DFT results

Task: estimate the r2SCAN meta-GGA result for TcO(SO$_4$) in C2/c, no. 15.
Answer: largest atomic magnetic moment 1.29 Bohr magnetons, saturation magnetic polarisation J$_s$ 0.00 T and energy gain of the FM state over the most stable alternative spin configuration -234 meV per magnetic atom

Q: What does PBE+U give for FeGaF₆ in Imma, no. 74?
A: The crystal density is 2.87 g/cm^3.

Q: What does r²SCAN+U give for CsFeO2 in Immm?
A: The enthalpy of formation is -1.63 eV atom⁻¹.

Q: What does r2SCAN meta-GGA give for C14 FeBe2 in P63/mmc?
A: The largest atomic magnetic moment is 2.39 Bohr magnetons, the saturation magnetic polarisation J$_s$ is 0.96 T, the spin polarization ratio at the Fermi energy (absolute value) is 2 % and the energy gain of the FM state over the most stable alternative spin configuration is 122 meV per magnetic atom.
Measurements on it find a saturation moment per atom of 0.6467 μB (5 K, magnetization).